CoV2O4 (I41/amd) by r2SCAN+U -> average volume per atom 10.7 Å^3/atom
SrAlSbO4 (No. 129) by r2SCAN -> average volume per atom 14.4 Å^3/atom
LiMnAs (No. 216) by HSE06 fit to orders, Monte Carlo (remark: classical, and 169 K with the quantum factor) -> T_N from exchange constants fitted to HSE06 energies of spin configurations 120 K; vs lab value: LiMnAs (P4/nmm): Néel temperature = 373.8 K (by neutron diffraction, on a powder)
Ba2Zn2SiN4 (No. 15) by r2SCAN -> D_calc 5.94 g/cm^3, atomization energy per atom 4.19 eV atom⁻¹
tricobalt tetrasulfide (Co3S4) (No. 227) by r2SCAN -> shear modulus of elasticity 65 GPa, elastic modulus (E) 162 GPa
Zn3SnSe5 (No. 20) by r2SCAN+rVV10 -> D_calc 5.33 g/cm^3, signed distance to the hull of all other phases (positive above) 21 meV per atom, atomization energy per atom 3.13 eV atom⁻¹
ScCo3Ge3 (No. 62) by r2SCAN -> maximum magnetic moment on an individual atom 1.16 μB, J_s 0.00 T, magnitude of the spin polarisation of the Fermi-level density of states 0.00 %, ferromagnetic stabilization energy relative to the lowest competing magnetic order -27.6 meV per magnetic atom
K4LiSn2N3 (No. 1) by r2SCAN -> E_form -0.23 eV atom⁻¹
CrTeI (No. 92) by r2SCAN+rVV10 -> average volume per atom 29.3 Å^3/atom
Ag2Zn2SiO5 (Pc) by r2SCAN -> E_form -1.59 eV atom⁻¹
Li2MnGeO4 (Pmn21) by r2SCAN+U -> stabilisation energy of the lowest-energy order found (collinear or non-collinear) with respect to the candidate's own magnetic order 0.0 meV per magnetic atom, energy lowering due to spin noncollinearity with the structure frozen 0.0 meV per magnetic atom, energy gain of noncollinear order over the lowest collinear state 0.0 meV per magnetic atom, E(lowest coplanar or collinear) − E(noncoplanar) 0.0 meV per magnetic atom, energy of the FM state above the lowest magnetic order (collinear or noncollinear) 4 meV per magnetic atom, magnetization allowing for noncollinear spins 0.00 T
Li3Mo4O5N3 (C2/m), gap: HSE06, wavelength: 589, thickness: 500 by r2SCAN with independent particles and HSE06's gap -> spread in the absorption edge across light polarizations 0.42 eV, optical absorption coefficient α at 589 nm 8.26 per μm, theoretical maximum solar cell efficiency for a film 500 nm thick 11.8 %, electronic contribution to the relative permittivity at the independent-particle level 9.32
Tc2Ag2Zn (P-3m1), no spin by r2SCAN -> E_form 0.00 eV atom⁻¹
CoMn2O5 (Cc) by r2SCAN+U -> magnetic moment 0.38 μ_B/atom
AlSCl7 (Pc) by r2SCAN+rVV10 -> D_calc 2.09 g/cm^3, signed distance to the hull of all other phases (positive above) -35 meV per atom, atomization energy per atom 2.81 eV atom⁻¹
VMoC (No. 31) by r2SCAN -> D_calc 7.60 g/cm^3, signed distance to the hull of all other phases (positive above) 45 meV per atom, atomization energy per atom 6.35 eV atom⁻¹, density of states at the Fermi level 0.51 per eV per atom